Simulation summary

With DFT-r2SCAN, we obtain for cotunnite-type magnesium hydride a density of 1.788 g/cm³, a mean distance to the nearest neighbour of 1.983 Å, a lattice constant a of 5.239 Å, a lattice constant b of 3.119 Å, a lattice constant c of 5.985 Å and a shortest distance from Mg to another atom of 1.974 Å. Experiment gives MgH2 (tetragonal, P42/mnm) a density of 1.45 g/cm³ (298 K).
Calculations on Al3Ge2 (space group P4/mbm) with DFT-r2SCAN yield a density of 4.307 g/cm³, a mean distance to the nearest neighbour of 2.693 Å, a lattice constant a of 7.668 Å, a lattice constant c of 2.967 Å and a mean distance from the Al site to its first shell of neighbours of 2.747 Å.
Calculations on YBO3 (yttrium borate) (space group Pm-3m) with DFT-PBEsol yield a hole mass (harmonic mean over directions) of 0.695 m_e.
Calculations on NiHfO3 (space group R-3) with DFT-r2SCAN (remark: doubtful) yield a hole mass (harmonic mean over directions) of 4.761 m_e.
With DFT-PBE, we obtain for Hf2MgO6Zn (space group R3) (remark: doubtful) a hole mass (harmonic mean over directions) of 2.146 m_e.
With PET-OMAD-S (machine-learned potential), we obtain for HfSiC2 (space group R3m) a lowest optical phonon at the zone centre (negative if imaginary) of 129.0 cm⁻¹.
With DFT-PBEsol, we obtain for CaO6SrTi2 (space group I-42m) (biaxial ε_∥ = -4.5%, (001) plane) a hole mass (harmonic mean over directions) of 0.785 m_e, an energy relative to the unstrained cell of 50.16 meV/atom and a mean in-plane stress, positive in tension of -16.44 GPa.
With GFN1-xTB (tight binding), we obtain for AlAs3Ga2 (space group Imm2) (biaxial ε_∥ = +0.8%, (001) plane) (remark: without LO-TO splitting) a top optical phonon of 319 cm⁻¹.
Calculations on ordered AlAs0.5Sb0.5 (space group R3m) with HSE06+D3(BJ) yield a calculated band gap of 1.06 eV.
With DFT-PBEsol, we obtain for ordered Sn0.375Ge0.625 (space group Pm) an energy of formation of 0.08 eV per atom.
Calculations on rock-salt hafnium nitride (space group Fm-3m) with DFT-PBEsol yield a volume of 11.3 Å³ per atom. Experiment gives it a volume of 11.53 Å³/atom (diffraction).
Calculations on ordered Ga0.5Al0.5N (space group Pm) with DFT-PBEsol yield a lattice constant a of 7.455 Å, a lattice constant b of 3.147 Å, a lattice constant c of 7.457 Å, a density of 4.746 g/cm³, a mean distance to the nearest neighbour of 1.908 Å and a β of the conventional cell of 93.84 °.